compound & symmetry & case & functional & remark & calculated band gap [eV] & observed \\
\hline
hexagonal SrPtO3 & P63mc, hexagonal & on the lattice of SrNiO3 & r²SCAN & - & 0.43 & - \\
orthorhombic ScMnFe2Co2 & Imm2, orthorhombic & - & HSE06 & doubtful: it relaxed to a cell whose proportions differ from the given one's by over 8% & 0.00 & - \\
rock-salt barium oxide & Fm-3m, cubic & +2.4% uniaxial strain along [001], other dimensions held & PBEsol & - & 1.85 & unstrained BaO (rocksalt, Fm-3m): band gap 4.0 eV \\
trigonal Mg3Cd3Se2Te4 & P3m1, trigonal & +0.5% biaxial strain in the (0001) plane & PBEsol+D3(BJ) & - & 0.86 & - \\
monoclinic Nb4Se3S5 & Cm, monoclinic & - & vdW-DF2 & - & 0.00 & - \\
tetragonal Ti3Ru2Au & P4/mmm, tetragonal & - & HSE06 & - & 0.00 & - \\
tetragonal TiCo4Ag3 & I4/mmm, tetragonal & - & PBEsol+DMFT & - & 0.00 & - \\
orthorhombic scandium niobate & Cmc21, orthorhombic & - & AM05 & - & 2.73 & ScNbO4 (P2/c): optical gap 4.8 eV (from a fit with excitons, not a Tauc plot, at room temperature, by diffuse reflectance, on a powder) \\
AlN & F-43m & +1% biaxial strain in the (001) plane & r²SCAN & - & 3.81 & unstrained AlN (zincblende, F-43m): band gap 5.4 eV (0 K) \\
RbAu3Te2 & P-3m1 & - & DD-RSH-CAM & - & 2.74 & - \\
tetragonal copper monotelluride & P42/mnm, tetragonal & - & PBEsol+SOC & - & 0.00 & - \\
orthorhombic RuGe & Pnma, orthorhombic & - & PBEsol & - & 0.00 & RuGe (B20 cubic, P213): band gap 0.15 eV (ceramic, electrical resistivity) \\
cubic CrMn2Pd & Fm-3m, cubic & - & PBEsol+SOC & - & 0.00 & - \\
tetragonal Ta3Nb2Au & P4/mmm, tetragonal & - & r2SCAN+SOC & - & 0.00 & - \\
tetragonal LaW2Si2C & P4/mmm, tetragonal & - & HSE06 & - & 0.00 & - \\
MnPb4 & Im-3m & - & HSE06 & - & 0.00 & - \\
cubic TiNiCuAl & F-43m, cubic & - & HSE12s & - & 0.00 & - \\
monoclinic Ba2La2TeS3 & Cm, monoclinic & - & PBEsol & - & 0.00 & - \\
monoclinic AuAsO2 & P21/m, monoclinic & - & HSE06 & - & 2.39 & - \\
orthorhombic MoZn3 & Pmm2, orthorhombic & on the lattice of MoPd3 & rev-vdW-DF2 & - & 0.00 & - \\
hexagonal strontium oxide & P63/mmc, hexagonal & - & HSE06 & - & 4.53 & SrO (Fm-3m): band gap 5.8 eV \\
PtAgCuAl3 & Pmm2 & - & HISS & - & 0.00 & - \\
Cs2Na2Mg4SbAs3 & I4mm & -3.6% biaxial strain in the (001) plane & r²SCAN & - & 1.24 & - \\
tetragonal BaCuZnGa2 & I-4m2, tetragonal & on the lattice of BaAuZnGa2 & HSE06 & - & 0.00 & - \\
orthorhombic zirconium monosilicide & Cmcm, orthorhombic & - & MS-B86bl & - & 0.00 & ZrSi (B27, Pnma): band gap 0 eV (metallic, no gap) \\
cubic Sr2Pb & Fm-3m, cubic & - & SCAN & - & 0.48 & - \\
Heusler TiCu2Al & - & +1.6% biaxial strain in the (001) plane & HSE06 & - & 0.00 & - \\
tetragonal cesium tetrafluoroaluminate & P4/mmm, tetragonal & on the lattice of RbAlF4 & HSE06 & - & 9.70 & - \\
tetragonal Sr4PBiO & I4mm, tetragonal & - & HSE06 & - & 1.71 & - \\
monoclinic Hf3S4Te2 & C2/m, monoclinic & +2% biaxial strain in the (100) plane, other dimensions held & HISS & doubtful & 0.33 & - \\
monoclinic Ba2O2Te & C2/m, monoclinic & - & HSE06 & - & 2.11 & - \\
monoclinic CaZrP2O8 & C2/m, monoclinic & on the lattice of SrZrP2O8 & r²SCAN & - & 4.33 & - \\